Computed values

1. Na2BiIO6 (space group Fm-3m): DFT-PBEsol (remark: doubtful: the cell is unstable against strain in DFT) c11 264.8 GPa, c12 45.66 GPa, c44 -102.2 GPa
2. Al-Rh-Ni-Zn compound AlRhNiZn (space group Imm2): DFT-r2SCAN calculated band gap 0.00 eV
3. YGaN2 (yttrium gallium nitride) (space group P-4m2): MVS electron effective mass 0.24 m_e
4. Mg2Hg2Te3Se (space group Fmm2): PET-MAD-S 1.6 (machine-learned potential) formation enthalpy -0.69 eV atom⁻¹
5. full-Heusler Co2MnSb: WC electronic density of states near the Fermi level (within about 0.2 eV) 0.578 states/eV per atom, average Fermi velocity 3.202 10⁵ m/s, spin polarization near the Fermi level -23.31 %, largest local magnetic moment (spin contribution) 3.378 μB
6. LaYSeS (space group R3m): PET-MAD-S 1.6 (machine-learned potential) lowest zone-center optical phonon frequency (negative if imaginary) 109.1 cm^-1
7. Rb2AgRhH6 (rubidium silver rhodium hydride) (space group P-3m1): evGW0@r2SCAN calculated direct band gap 4.557 eV
8. Sr-Ag-Sn compound Sr2AgSn (space group C2): optB88-vdW electronic density of states near the Fermi level (within about 0.4 eV) 0.743 states/eV per atom
9. ZrMoSi (zirconium molybdenum silicide) (space group P-62m): OFR2 (remark: doubtful: it includes the strain energy of another functional's geometry) formation enthalpy -0.64 eV atom⁻¹
10. α-Sn (space group Fd-3m): DFT (LDA) electronic density of states near the Fermi level (within about 0.4 eV) 0.053 states/eV per atom
11. SnHf2SiO8 (space group Cmmm): DFT (LDA) electron effective mass 0.41 m_e
12. AgMnO2 (space group C2/m), +2% biaxial strain in the (100) plane: HISS (remark: not the ground state) atomic volume 12.8 Å3/atom
13. HfRu4Pt (space group F-43m): DFT-HSE06 lowest zone-center optical phonon frequency (negative if imaginary) -106.5 cm^-1
14. CdHg2Zn2S5 (space group R3m): SevenNet-0 (machine-learned potential) c44 14.68 GPa, Poisson's ratio ν_H in the Hill approximation 0.356, polycrystalline longitudinal sound velocity 3.731 km/s, transverse acoustic velocity v_T in polycrystalline form 1.764 km/s, θ_D from elastic constants 204.7 K
15. Nb-Ru-Cu compound Nb3Ru4Cu (space group I4/mmm): HISS atomic volume 14.8 Å3/atom
16. V2S3Se (space group Pm): r2SCAN+rVV10 electronic density of states near the Fermi level (within about 0.2 eV) 0.367 states/eV per atom, spin polarization near the Fermi level 80.01 %, largest local magnetic moment (spin contribution) 1.149 μB
17. Y-Cd-Cu compound Y2CdCu3 (space group P4mm): DFT (LDA) electronic density of states near the Fermi level (within about 0.2 eV) 0.350 states/eV per atom
18. RbBe2F5 (rubidium beryllium fluoride) (space group C2), [001]–[010] shear strain: +2.25%: DFT-r2SCAN lowest zone-center optical phonon frequency (negative if imaginary) 55.54 cm^-1, direction-averaged optical dielectric constant 1.841, isotropically averaged refractive index n(λ → ∞) 1.357; vs observed: unstrained RbBe2F5 (phase not stated): refractive index = 1.332 (mean index)
19. Au2Al2Se3Te (space group C2), at 2 GPa: DFT-r2SCAN calculated direct band gap 1.641 eV
20. NiYSe (space group Amm2): PBEsol+DMFT largest persistent d-electron local moment in the paramagnet 0.047 μB, largest instantaneous d-shell moment m_inst 0.937 μB, mass enhancement factor 1.075
21. BaZnO2 (barium zinc oxide) (space group Cmcm), P = 10 GPa: DFT-r2SCAN atomic volume 14.3 Å3/atom; vs observed: BaZnO2 (P3121) at ambient pressure: volume = 17.00 Å³/atom (diffraction)
22. Au2HgSiS2Se2 (space group C2): vdW-DF2 lowest zone-center optical phonon frequency (negative if imaginary) 38.13 cm^-1
23. MgAl2SnO6 (magnesium aluminum tin oxide) (space group R3), biaxially strained by +1.5% in the (0001) plane: DFT-r2SCAN static dielectric constant ε_0 11.3
24. Mo2TiS3Se3 (space group R3), on the lattice of Zr2TiS3Se3: rVV10 largest local magnetic moment (spin contribution) 1.460 μB
25. ScRh2NiB (scandium rhodium nickel boride) (space group P4/mmm), +3% biaxial (110) strain at constant perpendicular cell length: MACE-MPA-0 (machine-learned potential) lowest zone-center optical phonon frequency (negative if imaginary) 68.74 cm^-1
26. Cs-Rb-Mg-Bi compound Cs3RbMg4Bi4 (space group I4mm): DFT-r2SCAN calculated band gap 0.93 eV
27. Y-Hg-Ga compound Y3Hg2Ga (space group P4/mmm), lattice fixed to that of Y3Au2Ga: HSE12s lowest zone-center optical phonon frequency (negative if imaginary) 58.74 cm^-1
28. Rb5NaSOTe (space group P4mm): DFT-HSE06 calculated band gap 2.12 eV
29. RbAlSe2 (space group R-3m): PET-OMat-S (machine-learned potential) (remark: without LO-TO splitting) highest phonon wavenumber at q = 0 (without LO–TO splitting) 342 cm^-1
30. Ni-In compound Ni2In (space group Fd-3m): MS-PBEl calculated band gap 0.00 eV
31. ScNb2Si (space group P4/mmm): LAK electronic density of states near the Fermi level (within about 0.2 eV) 0.736 states/eV per atom
32. Ag-Cu-Ga compound AgCuGa (space group P-6m2): DFT-PBEsol lowest zone-center optical phonon frequency (negative if imaginary) 37.09 cm^-1